{"compound": "IrPbRbH6", "space_group": "P3m1", "method": "r²SCAN", "remark": "without LO-TO splitting", "highest optical phonon frequency at Γ [cm^-1]": 2064}
{"compound": "ZnHg4S2Te3", "space_group": "R3m", "method": "r²SCAN", "remark": "without LO-TO splitting", "highest optical phonon frequency at Γ [cm^-1]": 266}
{"compound": "TiNbGaAl", "space_group": "Pmmm", "system": "+2% biaxial strain in the (100) plane, other dimensions held", "method": "HSE", "remark": "without LO-TO splitting", "highest optical phonon frequency at Γ [cm^-1]": 307}
{"compound": "Nb4Co3Ir", "space_group": "I4/mmm", "method": "PET-MAD-S 1.6 (machine-learned potential)", "remark": "without LO-TO splitting", "highest optical phonon frequency at Γ [cm^-1]": 280}
{"compound": "CdAuCuGeTe4", "space_group": "I-4", "system": "lattice parameters set to CuAuCdSiTe4 values", "method": "PET-OMAD-S (machine-learned potential)", "remark": "without LO-TO splitting", "highest optical phonon frequency at Γ [cm^-1]": 219}
{"compound": "AlSc2Y2N5", "space_group": "R3m", "method": "GGA-PBEsol", "remark": "without LO-TO splitting", "highest optical phonon frequency at Γ [cm^-1]": 639}
{"compound": "Hf3N", "space_group": "P6322", "method": "PET-OMat-S (machine-learned potential)", "remark": "without LO-TO splitting", "highest optical phonon frequency at Γ [cm^-1]": 525}
{"compound": "RuTi3", "space_group": "Cmcm", "method": "PET-MAD-S 1.6 (machine-learned potential)", "remark": "without LO-TO splitting", "highest optical phonon frequency at Γ [cm^-1]": 294}
{"compound": "AgPtBa6", "space_group": "Amm2", "method": "HSE", "remark": "without LO-TO splitting", "highest optical phonon frequency at Γ [cm^-1]": 92}
{"compound": "SnPb4Te5", "space_group": "R-3m", "system": "(0001) in-plane biaxial strain of -1%", "method": "r²SCAN", "remark": "without LO-TO splitting", "highest optical phonon frequency at Γ [cm^-1]": 129}
{"compound": "ZnRu2V", "space_group": "P4/mmm", "system": "under an applied pressure of 12 GPa", "method": "HSE", "remark": "without LO-TO splitting", "highest optical phonon frequency at Γ [cm^-1]": 317}
{"compound": "Cd2Hg2SeTe3", "space_group": "Fmm2", "method": "optPBE-vdW", "remark": "without LO-TO splitting", "highest optical phonon frequency at Γ [cm^-1]": 162}
{"compound": "IrAgCs2Cl6", "space_group": "P-3m1", "method": "r²SCAN", "remark": "without LO-TO splitting", "highest optical phonon frequency at Γ [cm^-1]": 305}
{"compound": "brownmillerite Sr2In2O5", "space_group": "Ima2", "system": "+2.4% biaxial strain in the (100) plane", "method": "r²SCAN", "remark": "without LO-TO splitting", "highest optical phonon frequency at Γ [cm^-1]": 638}
{"compound": "Na2SnGeBr6", "space_group": "R3", "method": "r²SCAN", "remark": "doubtful: this method may have relaxed the cell to another structure than the given one; without LO-TO splitting", "highest optical phonon frequency at Γ [cm^-1]": 211}
{"compound": "MgSc3O", "space_group": "Pm-3m", "method": "MACE-MPA-0 (machine-learned potential)", "remark": "without LO-TO splitting", "highest optical phonon frequency at Γ [cm^-1]": 353}
{"compound": "SnMgSe2", "space_group": "P-3m1", "method": "GGA-PBEsol", "remark": "without LO-TO splitting", "highest optical phonon frequency at Γ [cm^-1]": 252}
{"compound": "AuF2", "space_group": "Cmce", "system": "+2% uniaxial strain along [001]", "method": "rVV10", "remark": "without LO-TO splitting", "highest optical phonon frequency at Γ [cm^-1]": 454}
{"compound": "K2AuAs", "space_group": "Cmcm", "method": "HSE", "remark": "without LO-TO splitting", "highest optical phonon frequency at Γ [cm^-1]": 211}
{"compound": "Ga5P2As2Sb", "space_group": "R3m", "system": "under an applied pressure of 3 GPa", "method": "PET-OMat-S+D3(BJ) (machine-learned potential)", "remark": "without LO-TO splitting", "highest optical phonon frequency at Γ [cm^-1]": 376}
{"compound": "Sr5Se4Te", "space_group": "Immm", "method": "r²SCAN", "remark": "without LO-TO splitting", "highest optical phonon frequency at Γ [cm^-1]": 176}
{"compound": "LiPF6", "space_group": "Fm-3m", "method": "r²SCAN", "remark": "without LO-TO splitting", "highest optical phonon frequency at Γ [cm^-1]": 818}
{"compound": "PbSnNb10", "space_group": "C2/m", "system": "-2.25% uniaxial deformation along [100]", "method": "r²SCAN", "remark": "without LO-TO splitting", "highest optical phonon frequency at Γ [cm^-1]": 253}
{"compound": "Br", "space_group": "Fmmm", "system": "under an applied pressure of 2 GPa", "method": "rev-vdW-DF2", "remark": "without LO-TO splitting", "highest optical phonon frequency at Γ [cm^-1]": 218, "observed": "Br (Cmce) at ambient pressure: highest zone-centre phonon 301 cm⁻¹ (Raman spectroscopy)"}
{"compound": "Au2S", "space_group": "Pn-3m", "system": "at 2 GPa", "method": "GGA-PBEsol", "remark": "without LO-TO splitting", "highest optical phonon frequency at Γ [cm^-1]": 424}
{"compound": "TiW2B2", "space_group": "P4/mbm", "method": "HSE", "remark": "without LO-TO splitting", "highest optical phonon frequency at Γ [cm^-1]": 678}
{"compound": "ZnPdV4", "space_group": "P4/mmm", "method": "GGA-PBEsol", "remark": "without LO-TO splitting", "highest optical phonon frequency at Γ [cm^-1]": 312}
{"compound": "PdTa", "space_group": "P4/nmm", "system": "-0.8% uniaxial deformation along [100]", "method": "EAM (force field)", "remark": "without LO-TO splitting", "highest optical phonon frequency at Γ [cm^-1]": 164}
{"compound": "WZr2C2", "space_group": "R3m", "method": "GGA-PBEsol", "remark": "without LO-TO splitting", "highest optical phonon frequency at Γ [cm^-1]": 615}
{"compound": "AuSr2LiO4", "space_group": "P4/mmm", "method": "r2SCAN+D4", "remark": "without LO-TO splitting", "highest optical phonon frequency at Γ [cm^-1]": 633}
{"compound": "CdGeO3", "space_group": "R-3", "system": "lattice parameters set to ZnGeO3 values", "method": "r2SCAN+D3(BJ)-ATM", "remark": "without LO-TO splitting", "highest optical phonon frequency at Γ [cm^-1]": 826}
{"compound": "Al3In3Sb2As4", "space_group": "P3m1", "system": "under an applied pressure of 2 GPa", "method": "r²SCAN", "remark": "without LO-TO splitting", "highest optical phonon frequency at Γ [cm^-1]": 381}